At the HSE06 level, Ti2Zr4B3C [C2, #5] shows a cell volume per atom of 15.2 Å3/atom.
At the PBEsol level, the Mn-Pb compound Mn3Pb [P6_3/mmc, #194] shows a cell volume per atom of 14.0 Å3/atom.
According to r2SCAN, zinc-blende boron monophosphide has a cell volume per atom of 11.6 Å3/atom. When it is measured, the volume is 11.77 Å³/atom (diffraction).
At the LDA level, the Mn-Co-Sn compound MnCo2Sn [Fm-3m, #225] shows a cell volume per atom of 12.5 Å3/atom. When MnCo2Sn (Fm-3m) is measured, the volume is 13.57 Å³/atom (diffraction).
According to optPBE-vdW, La2Pd2PSbO2 [P4mm] has a cell volume per atom of 19.6 Å3/atom.
According to optB86b-vdW, ScAl2B6 [P6/mmm] has a cell volume per atom of 9.0 Å3/atom.
According to LDA, Ca3SiO [Imma, #74] has a cell volume per atom of 19.6 Å3/atom. In the lab, Ca3SiO (Pnma) shows a volume of 20.98 Å³/atom (diffraction).
According to PET-OMAD-S+D3(BJ) (machine-learned potential), Be2SSe [I-42d, #122] has a cell volume per atom of 15.0 Å3/atom.
At the PBEsol level, ScRhPtSn [I-4m2] shows a cell volume per atom of 16.5 Å3/atom.
According to r2SCAN, the titanium vanadium nitride TiVN [P3m1, #156] has a cell volume per atom of 11.3 Å3/atom.
At the rMS-RPBEl level, the Pt-Ni-Al compound PtNi3Al4 [Im-3m, #229] shows a cell volume per atom of 12.7 Å3/atom.
At the PET-OMAD-S (machine-learned potential) level, MgHg2Cd2S5 [Imm2] shows a cell volume per atom of 24.5 Å3/atom.
At the HSE06 level, the Ca-La-Pt-Zn compound CaLaPt2Zn2 [P-3m1, #164] shows a cell volume per atom of 21.7 Å3/atom.
According to MACE-MPA-0 (machine-learned potential), Nb4V3WAl4 [P2/m] has a cell volume per atom of 16.1 Å3/atom.
According to HSE06+D3(BJ), cinnabar (mercury(II) sulfide) [P3_221, #154] (+2% biaxial strain in the (0001) plane) has a cell volume per atom of 23.6 Å3/atom. Experiment gives unstrained HgS (P3221) a volume of 23.55 Å³/atom (diffraction).
At the HSE06 level, Na2CdPbS2Se2 [Fmm2] shows a cell volume per atom of 29.7 Å3/atom.
At the PBEsol level, LiBaSrCuO4 [Pmmm, #47] shows a cell volume per atom of 13.9 Å3/atom.
According to MACE-MPA-0 (machine-learned potential), the nickel indium tin antimonide Ni2In2SnSb [P-4m2, #115] has a cell volume per atom of 20.6 Å3/atom.
According to LDA, calcium dibromide [R-3m, #166] has a cell volume per atom of 29.9 Å3/atom. As measured, CaBr2 (Pnnm) has a volume of 32.74 Å³/atom (diffraction).
At the rev-vdW-DF2 level, In2Ga2AsSb3 [Pmm2, #25] (+1% biaxial strain in the (100) plane) shows a cell volume per atom of 32.0 Å3/atom.
According to PET-OMAD-S (machine-learned potential), the scandium aluminum nitride Sc2AlN3 [C2/m, #12] has a cell volume per atom of 10.3 Å3/atom.
According to PBEsol, the Fe-Pt-Co compound Fe3PtCo2 [Cmmm, #65] has a cell volume per atom of 11.7 Å3/atom.
According to WC, the zirconium tantalum carbide ZrTa2C3 [Immm, #71] has a cell volume per atom of 11.5 Å3/atom.
At the r2SCAN level, NiCu2Si [I-4m2] shows a cell volume per atom of 11.1 Å3/atom.
According to HSE06, Ni2In-type MnCoGe (+2.4% biaxial strain in the (10-10) plane) has a cell volume per atom of 13.8 Å3/atom.
According to LDA, A15 Nb3Pt [Pm-3n] has a cell volume per atom of 16.6 Å3/atom. In experiments on it, the volume is 17.16 Å³/atom (diffraction).
At the PET-MAD-S 1.6 (machine-learned potential) level, the gallium aluminum phosphide GaAl4P5 [I-4, #82] shows a cell volume per atom of 20.5 Å3/atom.
At the HSE06 level, the barium copper germanide BaCuGe3 [I4mm, #107] shows a cell volume per atom of 21.3 Å3/atom.
At the LDA level, Cd5OS4 [I-4m2, #119] shows a cell volume per atom of 22.1 Å3/atom.
At the r²SCAN+D3(BJ)+SOC level, the hafnium tantalum niobium carbide HfTaNbC3 [I4mm, #107] shows a cell volume per atom of 11.4 Å3/atom.
According to r2SCAN, rock-salt aluminium nitride (-1.6% uniaxial strain along [111]) has a cell volume per atom of 8.1 Å3/atom. As measured, unstrained AlN (P63mc) has a volume of 10.43 Å³/atom (diffraction).
According to PET-OMat-S (machine-learned potential), the barium copper oxide BaCu2O2 [I4_1/amd, #141] has a cell volume per atom of 17.0 Å3/atom. When BaCu2O2 (I41/amd) is measured, the volume is 16.48 Å³/atom (diffraction).